Calculated properties

According to TM, ScMnPt<sub>2</sub> [I4/mmm] has a magnetic moment per atom of 1.1 Bohr magnetons per atom.

According to r²SCAN, Nb substituting for Hf in ScHf2Co4Si4 [C2/m] (1 in 6) has a ΔE<sub>sub</sub> of 0.5 eV.

At the HSE06 level, the (001) TaAl surface [I4<sub>1</sub>/amd] (10.7 Å slab) shows a workfunction of 4.1 eV.

At the r2SCAN+D3(BJ) level, a neutral vacancy (site 1 of 2) in dhcp aluminum [P6<sub>3</sub>/mmc] (relative to the pure elements, supercell of 36 atoms) (remark: doubtful: it includes the strain energy of another functional's geometry) shows an E<sub>f</sub> of 1.0 eV.

According to LDA, a neutral Se-on-Au antisite in K3AuSe2 [R-3c] (24-atom cell, from the pure elements) (remark: doubtful: it includes the strain energy of another functional's geometry) has an E<sub>f</sub> of 0.3 eV.

According to r2SCAN+D3(BJ)-ATM, Pd<sub>3</sub>AgSe<sub>6</sub> [R3] (remark: doubtful) has an electronic density of states near the Fermi level (within about 0.4 eV) of 0.429 states/eV per atom.

According to LDA, a thin (0001)-oriented layer of CoPd (~8 Å slab cut parallel to {111} of the cubic parent structure, with Pt occupying the outermost Pd sites) has a workfunction of 5.7 eV.

At the PBEsol level, the (001) Nb<sub>6</sub>Mo<sub>5</sub>Ru surface [Immm] (20.3 Å slab) shows a workfunction of 4.6 eV.

According to PET-OMAD-S (machine-learned potential), ZrTa<sub>4</sub>C<sub>5</sub> [I4/mmm] has a G<sub>VRH</sub> of 156.9 GPa, a Hill Young's modulus E<sub>H</sub> of 398.1 GPa, an elastic modulus C<sub>11</sub> of 486.6 GPa, an elastic modulus C<sub>12</sub> of 258.1 GPa, an elastic modulus C<sub>13</sub> of 112.5 GPa and an elastic modulus C<sub>33</sub> of 643.4 GPa. As measured, Ta0.8Zr0.2C (alloy, Fm-3m) has a Young's modulus of 520 GPa (nanoindentation). As measured, ZrTa4C5 (Fm-3m) has a shear modulus of 178 GPa (298 K, about 91% dense).

According to r2SCAN+D3(BJ)-ATM, a 2D sheet of HfSnPtSe<sub>6</sub> has an electron affinity (EA) of 4.8 eV.

At the LDA level, a thin (100)-oriented layer of MnAl (manganese aluminum) (around 8 Å in thickness, indices relative to the ordered structure's axes) shows a magnetic moment per atom of 1.1 Bohr magnetons per atom.

According to HISS, the (100) CuAsSe<sub>2</sub> surface [Pna2<sub>1</sub>] (11.4 Å slab) (remark: doubtful: the cell's symmetry or starting geometry may have kept it from a lower structure) has an electron affinity (EA) of 4.5 eV.

At the PBEsol level, the (101) surface of Sc5Au4In [P4/mmm] (13.2 Å film) shows a workfunction of 3.8 eV.

At the r²SCAN level, a substitutional Fe impurity at the In site (next to 4 As) in In<sub>6</sub>As<sub>5</sub>Sb [C2] (1 out of 24) shows a total spin magnetic moment of the cell of 5.003 μ_B and a max. atomic spin moment m<sub>s</sub> of 3.522 μ_B.

At the r²SCAN level, VWAs8 [C2] shows an electronic density of states near the Fermi level (within about 0.4 eV) of 0.319 states/eV per atom and a ΔH<sub>mix</sub> relative to WAs<sub>4</sub> (C2/c) and VAs<sub>4</sub> (C2/c) of -5.516 meV/atom.

At the r²SCAN level, a neutral N vacancy defect (next to 4 Ga) in ordered In<sub>0.5</sub>Ga<sub>0.5</sub>N [P-4m2] (32-atom host supercell) (remark: doubtful) shows a total spin magnetic moment of the cell of 0.125 μ_B and a max. atomic spin moment m<sub>s</sub> of 0.005 μ_B.

According to HSE06, ordered InGaS<sub>2.5</sub>Se<sub>0.5</sub> [C2] has a calculated min. direct gap of 1.035 eV.

According to r²SCAN, the (100) surface of WZnAl2 [I-4m2] (5.5 Å film) has a workfunction of 4.4 eV.

According to rev-vdW-DF2, ordered CuSbSe<sub>0.5</sub>S<sub>0.5</sub>Te [P2/m] (remark: doubtful: the gap is so narrow that the bands may be inverted) has an average electron effective mass of 0.08 m0.

At the PBEsol level, a substitutional vanadium impurity at the Hf site (14-fold site) in Hf<sub>4</sub>NiGe<sub>4</sub> [C2/m] (1 out of 12) shows a ΔE<sub>sub</sub> of 1.5 eV.

According to HSE06, the (100) SrMgAg surface [P4/nmm] (11.3 Å slab) has a calculated VBM–CBM gap of 0.0 eV.

At the r²SCAN level, a 2D sheet of ordered PdTeSe<sub>0.5</sub>S<sub>0.5</sub> [P3m1] (thickness of 3 layers) (remark: doubtful) shows a workfunction of 6.1 eV.

According to PBEsol, a substitutional Sb impurity at the Te site in Sc<sub>2</sub>Se<sub>2</sub>Te [Immm] (1 out of 9) (remark: doubtful: the moment doesn't fit the electron count, so bands are partly filled on this k-mesh) has a calculated HOMO-LUMO energy gap ΔE<sub>HL</sub> of 0.000 eV.

According to PBEsol, Eu<sub>2</sub>NiCuAl<sub>4</sub> [Pm] has a calculated VBM–CBM gap of 0.0 eV.

According to optB88-vdW, a neutral Hf vacancy defect (13-fold site) in Hf<sub>6</sub>PtIn<sub>2</sub> [P-62m] (relative to the pure elements, supercell of 27 atoms) (remark: doubtful: it includes the strain energy of another functional's geometry) has an E<sub>f</sub> of 2.0 eV.

At the PET-OMat-S (machine-learned potential) level, pyrite-type GeN<sub>2</sub> shows a mean atomic volume of 9 A^3/atom.

At the PBEsol level, a neutral Si vacancy defect (site 3 of 3) in Mn<sub>3</sub>Fe<sub>8</sub>Si<sub>5</sub> [Pm-3m] (32-atom host supercell) shows an electronic density of states near the Fermi level (within about 0.4 eV) of 0.687 states/eV per atom, a spin polarisation of the electronic states near the Fermi level of 68.51 %, a total spin magnetic moment of the cell of 14.01 μ_B and a max. atomic spin moment m<sub>s</sub> of 2.304 μ_B.

At the DD-r2SCANH level, a substitutional Hg impurity at the Zn site (site 1 of 2) in ordered Mg<sub>0.4</sub>Cd<sub>0.2</sub>Zn<sub>0.4</sub>O [Imm2] (1 out of 10) shows a calculated largest spacing between adjacent energy levels near the Fermi level of 3.363 eV and a calculated HOMO-LUMO energy gap ΔE<sub>HL</sub> of 3.363 eV.

At the HSE06 level, a neutral Sn vacancy defect in La<sub>3</sub>PdSn<sub>3</sub>Ge<sub>2</sub> [P31m] (relative to the pure elements, supercell of 27 atoms) (remark: doubtful: it includes the strain energy of another functional's geometry) shows an E<sub>f</sub> of 0.8 eV.

At the PBEsol level, ordered Hg<sub>0.2</sub>Zn<sub>0.3</sub>Cd<sub>0.5</sub>S<sub>0.4</sub>Se<sub>0.6</sub> [Cm] shows a ΔH<sub>mix</sub> relative to HgZn<sub>4</sub>S<sub>2</sub>Se<sub>3</sub> (R3m) and HgCd<sub>4</sub>S<sub>2</sub>Se<sub>3</sub> (R3m) of 7.861 meV/atom.

At the optB88-vdW level, a neutral Ba vacancy defect (site 1 of 2) in Ba<sub>2</sub>BiNbO<sub>6</sub> [R3] (relative to the pure elements, supercell of 30 atoms) (remark: doubtful: it includes the strain energy of another functional's geometry) shows an E<sub>f</sub> of 6.8 eV.

At the rev-vdW-DF2 level, a 2D sheet of VSnS<sub>2</sub>Se<sub>2</sub> [Pm] (thickness 1 layer) shows a calculated VBM–CBM gap of 0.0 eV.